Computed values

[PET-OMat-S (machine-learned potential)] AuAgCd₂ (Fm3̄m): formation enthalpy = -0.14 eV atom⁻¹
[MACE-MPA-0 (machine-learned potential)] ZnGeO₃ (Ibam): formation enthalpy = -1.70 eV atom⁻¹
[DFT-r2SCAN] ZrTiN2 (P4/mmm): formation enthalpy = -1.91 eV atom⁻¹
[r2SCAN+rVV10] Ge₃C (Pmn2₁) (remark: doubtful: it includes the strain energy of another functional's geometry): formation enthalpy = 0.41 eV atom⁻¹
[MACE-MPA-0 (machine-learned potential)] Hf₂VN₃ (I4/mmm): formation enthalpy = -1.56 eV atom⁻¹
[SevenNet-0 (machine-learned potential)] Ba2PbSnO6 (P4/mmm): formation enthalpy = -1.97 eV atom⁻¹
[PET-OMAD-S (machine-learned potential)] CdTiSb₂ (R3m): formation enthalpy = 0.09 eV atom⁻¹
[DFT (LDA)] K₅AgSe₃ (P6̄2m) (remark: doubtful: it includes the strain energy of another functional's geometry): formation enthalpy = -0.84 eV atom⁻¹
[DFT-r2SCAN] Ta₃SbS₁₀ (P4mm) (remark: doubtful: it includes the strain energy of another functional's geometry): formation enthalpy = -0.38 eV atom⁻¹
[RPBE] ordered Sn₀.₅Si₀.₅O₂ (C222₁): formation enthalpy = -1.77 eV atom⁻¹
[DFT-PBEsol] Fe₄PtNi₃ (I4/mmm): formation enthalpy = -0.08 eV atom⁻¹
[DFT-PBE] Sr₂MgReS₆ (Fm3̄m), initial space group: Fm-3m: formation enthalpy = -0.96 eV atom⁻¹
[DFT-r2SCAN] TiAl2NbCo8 (R3m) (remark: doubtful): formation enthalpy = -0.18 eV atom⁻¹
[MACE-MPA-0 (machine-learned potential)] SnGeTe2 (P4/mmm): formation enthalpy = -0.18 eV atom⁻¹
[DFT-PBE] InSe (I4/mcm): formation enthalpy = -0.46 eV atom⁻¹; vs observed: InSe (R3m): formation enthalpy -118 kJ/mol (at 298 K)
[DFT-r2SCAN] K₃PS₂Se₂ (Fmm2): formation enthalpy = -1.10 eV atom⁻¹